Calculated properties

We ran r2SCAN+DMFT at 600 K with a fixed double counting on Fe₂CoAl [Immm] and found that its resistivity's change with a tenth of the assumed scattering rate is 6 %, its paramagnet's power factor at 600 K by DMFT is 0.2 μW/(cm K²) and its paramagnet's electronic thermal conductivity at 600 K by DMFT is 11.7 W/(m K).
When C49 TiGe₂ is calculated with r2SCAN meta-GGA, the root-mean-square Fermi velocity is 4.54 10⁵ m/s, the plasma frequency along a is 3.37 eV, the plasma frequency along b is 1.92 eV and the plasma frequency along c is 3.43 eV.
We ran r2SCAN meta-GGA on a (102)-oriented Mn₂FeAl₃ surface [P4/mmm] and found that its work function is 4.4 eV.
When ScHf₃N₄ [Pm3̄m] is calculated with r2SCAN meta-GGA, the resistivity at 300 K of a square wire 8 nm wide in r2SCAN is 19.4 μΩ cm.
We ran r2SCAN+U on Ba8Y4CuW3O24 [I4/mmm] and found that its calculated Kane energy of the transition across the least direct gap is 0.00 eV, its calculated height of the onset of absorption above the band gap is 1.09 eV, its birefringence at 589 nm is 0.066 and its refractive index at 589 nm is 2.29.
We ran HSE06 hybrid DFT on SbSe₂ [C2/m] and found that its net magnetic moment is 0.0 μB/atom.
When AlSiCN [Pmn21] is calculated with r2SCAN+rVV10, the formation energy is -0.9 eV/atom.
When Sc₃SeS₂ [P6₃/mmc] (spin-orbit: if heavy) is calculated with r2SCAN meta-GGA, the resistivity at 300 K of a square wire 8 nm wide in r2SCAN, with any correction for spin-orbit coupling is 69.4 μΩ cm.
We ran r2SCAN meta-GGA on FeAl₆ [Cmcm] and found that its plasma energy in r2SCAN is 3.25 eV, its resistivity at 300 K of a square wire 8 nm wide in r2SCAN is 43.8 μΩ cm, its phonon-limited resistivity at 77 K by Ziman's formula in r2SCAN is 4.51 μΩ cm, its Drude lifetime of the electrons at 300 K in r2SCAN is 11.3 fs, its rise of the phonon-limited resistivity with temperature at 300 K in r2SCAN is 0.397 % per K and its ratio of the highest to the lowest resistivity by direction in r2SCAN is 4.42.
When Sr₂Ir₂Sn [Immm] (spin-orbit: if heavy) is calculated with Ziman's formula (on r2SCAN's electron-phonon coupling, with PBEsol's spin-orbit correction), the rise of the phonon-limited resistivity with temperature at 300 K in r2SCAN, with any correction for spin-orbit coupling is 0.345 % per K.
When Y₂MnFeO₆ [P2₁/c] is calculated with r2SCAN+U, the density is 5.64 g/cm³ and the energy above competing phases is 8 meV/atom.
We ran r2SCAN meta-GGA on ThSbTe [P4/nmm] and found that its density is 8.80 g/cm³, its energy above competing phases is -44 meV/atom, its cohesive energy is 4.79 eV/atom and its states at Fermi level is 0.40 per eV per atom.
We ran r2SCAN meta-GGA on ErOsGa₃ [Pm3̄m] and found that its density is 11.02 g/cm³, its energy above competing phases is -1 meV/atom and its states at Fermi level is 0.34 per eV per atom.
We ran derived from AMSET without the carriers' screening of phonons (r2SCAN's bands fitted to HSE06's, with spin-orbit coupling), and from the phonons' Boltzmann equation (r2SCAN) on Sr2Sn [Pnma] and found that its peak figure of merit with electrons at 900 K for the lattice scaled from 300 K is 1.441.
When Zn₃In₂Te₆ [R3] is calculated with HSE06 hybrid DFT, the calculated least direct gap is 1.56 eV.
We ran HSE06 hybrid DFT on Au2GeO3 [P212121] and found that its calculated least direct gap is 2.52 eV, its density is 8.76 g/cm³ and its energy above competing phases is 208 meV/atom.
When Ga₄SnSb₂Te [I4̄2m] is calculated with strained cells' levels (r2SCAN, without spin-orbit coupling), the electrons' deformation potential is 8.1 eV.
We ran r2SCAN meta-GGA on famatinite-type Cu₃SbSe₄ and found that its bulk modulus is 65 GPa.
We ran Boltzmann equation in r2SCAN on Ba₂MgSi₂O₇ [P4̄2₁m] and found that its share of the lattice thermal conductivity that is tunnelling between modes at 300 K by the Boltzmann equation in r2SCAN is 10.86 %, its ratio of the best direction's lattice thermal conductivity to the worst's at 300 K by the Boltzmann equation in r2SCAN is 1.52, its lattice thermal conductivity in its worst direction at 300 K by the Boltzmann equation in r2SCAN is 2.69 W/(m K), its mean width of the phonons, as a share of their frequency, in r2SCAN at 300 K is 2.0 % and its mean lattice thermal conductivity at 300 K by the Boltzmann equation in r2SCAN is 3.63 W/(m K).
We ran r2SCAN+U, with HSE06's ε∞ on Na2FeAlSi4O12 [C2] and found that its static dielectric constant is 8.
When SmInS₃ [Pnma] is calculated with r2SCAN+rVV10, the density is 5.75 g/cm³ and the energy above competing phases is 58 meV/atom. When SmInS3 (orthorhombic, Pbam) is measured, the density is 5.04 g/cm³ (X-ray density).
When Sr₂Mn₂O₅ [Pbam] is calculated with r2SCAN+U, the largest atomic moment is 3.19 μB, the magnetisation is 0.00 T and the lead of parallel spins over the best other order is -44 meV per magnetic atom. Experiment gives it an ordered moment of 3.44 μB (for Mn, 20 K, neutron powder diffraction).
When Ge₂Sb₂Se₅ [P3̄m1] is calculated with HSE06 hybrid DFT, the calculated least direct gap is 0.46 eV.
When Be₅Te₃Se₂ [C2] (temperature: 300) is calculated with Boltzmann equation in r2SCAN+rVV10, the mean lattice thermal conductivity at 300 K by the Boltzmann equation in r2SCAN is 36.83 W/(m K), the lattice thermal conductivity in its worst direction at 300 K by the Boltzmann equation in r2SCAN is 35.78 W/(m K), the ratio of the best direction's lattice thermal conductivity to the worst's at 300 K by the Boltzmann equation in r2SCAN is 1.07, the mean width of the phonons, as a share of their frequency, at 300 K by the Boltzmann equation in r2SCAN is 0.26 % and the share of the lattice thermal conductivity that is tunnelling between modes at 300 K by the Boltzmann equation in r2SCAN is 0.26 %.
We ran r2SCAN+rVV10 on CrSiSe₃ [R3̄] and found that its density is 4.77 g/cm³, its energy above competing phases is -26 meV/atom and its cohesive energy is 4.00 eV/atom.
We ran r2SCAN, for the best-conducting or the mean polarisation on TaNb₂Au [Cmmm] (remark: above a zero of ε1 at 3.10 eV that is too damped to count) and found that its energy of the lowest plasmon for the best-conducting or the mean polarisation is 15.60 eV.
We ran r2SCAN meta-GGA on WGe₂ [I4/mmm] and found that its root-mean-square Fermi velocity is 5.21 10⁵ m/s, its plasma frequency along a is 2.64 eV, its plasma frequency along b is 2.64 eV and its plasma frequency along c is 3.39 eV.
When KNaO [P4/nmm] is calculated with G0W0 with the Bethe-Salpeter equation (from r2SCAN) (remark: estimated for the indirect exciton, with the direct one at 4.36 eV), the calculated optical gap by G0W0 and the Bethe-Salpeter equation is 4.25 eV.
We ran HSE06, on the structure from r2SCAN+rVV10 on SbS2 [C2/m] and found that its electronic permittivity in HSE06 is 10.01.
When Zn₂HfO₄ [C2/m] is calculated with HSE06 hybrid DFT, the calculated least direct gap is 4.55 eV, the density is 6.86 g/cm³ and the energy above competing phases is 56 meV/atom.
We ran HSEsol on Ge₂TeSe [Pm] and found that its volume is 25 Å³/atom.
When Cs₂CrO₄ [Pnma] is calculated with DD-r2SCANH with spin-orbit coupling, the excess of the least direct gap over the band gap by DD-r2SCANH is 0.03 eV.